Q: What does r²SCAN+D3(BJ) give for ZrTiVS6 in No. 156?
A: The magnetization M is 0.11 μ_B/atom.

Q: What does HSE06 give for rock-salt ScSe in No. 225 ((001) biaxial strain, ε = -2%)?
A: The softest optical mode frequency at q = 0 (negative if unstable) is 233.8 cm⁻¹.

Q: What does HSE06 give for YScGe in P4/nmm (remark: without LO-TO splitting)?
A: The maximum zone-center phonon frequency (no LO-TO splitting) is 272 cm⁻¹.

Task: estimate the HSE12 result for ordered CsLaS0.5Se1.5 in No. 156 ((0001) biaxial strain, ε = +1.5%).
Answer: calculated E_gap 3.37 eV

Task: estimate the GW (G₀W₀@r²SCAN) result for ordered Ga0.8Al0.2Sb0.6As0.4 in No. 44.
Answer: calculated E_gap 1.10 eV

Task: estimate the r²SCAN+rVV10 result for AgTaWMo in No. 6.
Answer: calculated E_gap 0.00 eV

Q: What does r²SCAN give for A-type La2O3 ((10-10) biaxial strain, ε = +2.4%)?
A: The softest optical mode frequency at q = 0 (negative if unstable) is 97.45 cm⁻¹.

Task: estimate the HSE06 result for CdIn2SiN4 in No. 121 (at 15 GPa).
Answer: a 4.808 angstrom, unit cell dimension c 8.654 angstrom, D_calc 7.075 g/cc, mean nearest-neighbour distance 1.875 angstrom, minimum first-shell distance around N 1.721 angstrom and maximum first-shell N–neighbour separation r_max 1.721 angstrom

Task: estimate the MS1 result for ZnAl2SnN4 in No. 6.
Answer: m_e* 0.17 m_0

Q: What does Hartree-Fock give for CuZn2GaTe4 in No. 121?
A: The volume per atom is 31.8 Å3/atom.

Task: estimate the MACE-MPA-0 (machine-learned potential) result for AuSbO4 in I-4 (remark: doubtful: it relaxed to a cell whose proportions differ from the given one's by over 8%).
Answer: single-crystal elastic constant C44 11.81 GPa, VRH Poisson's ratio 0.269, isotropic aggregate V_P 2.748 km s⁻¹, polycrystalline transverse sound velocity 1.546 km s⁻¹ and elastic Debye temperature θ_D 200.4 K

Task: estimate the rev-vdW-DF2 result for Rb2GeAs2 in Ibam.
Answer: harmonic mean of the directional hole effective masses 0.901 m_0

Q: What does HSE06 give for defect stannite ZnIn2Se4?
A: The calculated E_gap is 1.80 eV.
As measured, ZnIn2Se4 (I-42m) has a band gap of 1.82 eV (film, 293 K, optical absorption).

Q: What does LDA give for CuPbBi in No. 216?
A: The heat of formation is 0.13 eV atom⁻¹.

Task: estimate the PBEsol+D3(BJ)+SOC result for InAuI2 in No. 12 (+1% strain along the [100] axis, no transverse cell relaxation).
Answer: calculated E_gap 0.38 eV

Q: What does PBEsol give for GaAl2N3 in No. 164 (strained +3.6% in shear between [0001] and [1-100]) (remark: without LO-TO splitting)?
A: The maximum zone-center phonon frequency (no LO-TO splitting) is 766 cm⁻¹.